Crystal; Space group; System; Functional; Remark; Result; measured
RbAuI3; C2/m; on the r2SCAN+rVV10 structure; G0W0 and the Wannier-Mott model, for the lowest exciton, which may be dark or indirect; with the binding by the Wannier–Mott model; calculated E_g^opt 0.99 eV; band gap 1.11 eV (distorted double perovskite, monoclinic, powder absorption spectroscopy)
27R-SiC; R3m; mobile holes (h⁺); HSE06 with spin–orbit coupling; -; S at carrier concentration 1e+21 cm⁻³ and T = 300 K 65 μV/K; -
triclinic (C4H10N2)(C6H6O2); P-1; -; r2SCAN+rVV10 and r2SCAN; -; e⁻ polaron eff. mass 6.7 m₀; -
monoclinic FeTi4S8; C2/m; -; r2SCAN with spin–orbit coupling; -; "orbital magnetic moment of iron with spins along [−0.17 0 1] 0.074 Bohr magnetons; Fe orbital moment for magnetization along the b axis 0.060 Bohr magnetons"; -
Rb2PtCl6; Fm-3m; holes; HSE06 with spin–orbit coupling; -; "S at carrier concentration 1e+18 cm⁻³ and T = 300 K 741 μV/K; S at carrier concentration 1e+19 cm⁻³ and T = 300 K 543 μV/K; S at carrier concentration 1e+20 cm⁻³ and T = 300 K 345 μV/K; S at carrier concentration 1e+21 cm⁻³ and T = 300 K 150 μV/K"; -
9R perovskite BaSiO3; -; C substituting for O, crystallographic site 9e at (0.5, 0, 0), synthesis conditions most favoring the defect; r2SCAN with HSE06 band edges; further charges may be stable; "defect formation energy at the valence band maximum (q = +4) -5.43 eV; defect formation energy at the valence band maximum (q = +3) -3.26 eV"; -
monoclinic Mn2SnS6; C2/m; -; r2SCAN with spin–orbit coupling; -; "magnetocrystalline anisotropy coefficient 0.0069 MJ/m³; magnetocrystalline anisotropy (MCA) 0.0039 meV per magnetic atom"; -
orthorhombic Ba4Ti3O10; Fmm2; interstitial H, growth conditions giving the lowest defect formation energy; r2SCAN with HSE06 band edges; -; defect formation energy with E_F halfway between the VBM and CBM 0.28 eV; -
monoclinic CsV4S8; C2; -; DFT (r2SCAN); -; "5p orbital population per Cs atom (occupied states) 6.0; occupied Cs 5p band center relative to the valence band maximum -8.53 eV; 3d orbital population per V atom (occupied states) 3.7; occupied V 3d band center relative to the valence band maximum -2.50 eV; 3p orbital population per S atom (occupied states) 4.6; occupied S 3p band center relative to the valence band maximum -3.11 eV"; -
cubic Ti6AuSn; Pm-3; 197Au Mössbauer parameters; DFT (r2SCAN); -; "ΔE_Q(Au) 0.01 mm/s; zz component of the Au electric-field-gradient tensor in its principal axis system 0.119 ×10²¹ V/m²; η_Q(Au) 0.22"; -
tetragonal CeInOSe2; P4/nmm; -; DFT (r2SCAN); -; "average volume of cerium atoms by Bader partitioning 18.3 Å3; average volume of indium atoms by Bader partitioning 17.8 Å3; average volume of oxygen atoms by Bader partitioning 12.2 Å3; average volume of selenium atoms by Bader partitioning 30.8 Å3"; -
BiIn2GaS6; P21/m; -; r2SCAN with spin–orbit coupling; -; "S (undoped, highest-σ direction, 900 K) -586 μV/K; Seebeck coefficient S of the undoped material at 900 K along the axis of second-highest conductivity 438 μV/K; S (undoped, third-best conducting axis, 900 K) -496 μV/K"; -